Calculated properties

1. Cr6GaGe (Pm-3), +1.2% biaxial strain in the (001) plane: PBEsol volume 11.9 Å³/atom
2. In5GaP3Sb3 (P3m1): SevenNet-0 (machine-learned potential) volume 30.3 Å³/atom
3. PbSnTe2 (Pmmm, #47): HSE06 volume 33.3 Å³/atom
4. WO3 (P4/nmm): AM05 volume 14.0 Å³/atom [measured: volume 13.83 Å³/atom (diffraction)]
5. Kr (Fm-3m, #225): PBEsol+D3(BJ)-ATM+SOC volume 46.1 Å³/atom
6. SrLa2SnO6 (R3, #146), R3 atomic arrangement with 67% mixed pairs: SevenNet-l3i5 (machine-learned potential) (remark: doubtful: a label or description may not fit the structure that was computed) volume 16.0 Å³/atom
7. Pt2CoPdNi4Si4 (Pmm2, #25): r2SCAN volume 12.2 Å³/atom
8. Zr6C2O (P42/mnm, #136): PBEsol volume 16.3 Å³/atom
9. CdHgSSe (Ima2, #46), biaxial ε_∥ = +1%, (001) plane: Stillinger-Weber (force field) volume 26.7 Å³/atom
10. MgIn7La4Pt2Li2 (P1, #1): PBEsol volume 23.3 Å³/atom
11. TlAu2Sb (P4/mmm, #123): SevenNet-l3i5 (machine-learned potential) volume 25.3 Å³/atom
12. Zr2Si (P4/nmm, #129): r2SCAN volume 19.6 Å³/atom [measured: Zr2Si (I4/mcm): volume 19.39 Å³/atom (diffraction)]
13. YSc2SnC (P4/mmm): PBEsol volume 19.6 Å³/atom
14. V (Pm-3n, #223): PBEsol volume 13.2 Å³/atom [measured: V (Im-3m): volume 13.89 Å³/atom (diffraction)]
15. Ti6C3N2 (C2/m, #12): GFN1-xTB (tight binding) volume 10.4 Å³/atom
16. Ge2Sb2Se5 (Cm, #8), +0.5% uniaxial deformation along [100]: SevenNet-l3i5 (machine-learned potential) volume 27.3 Å³/atom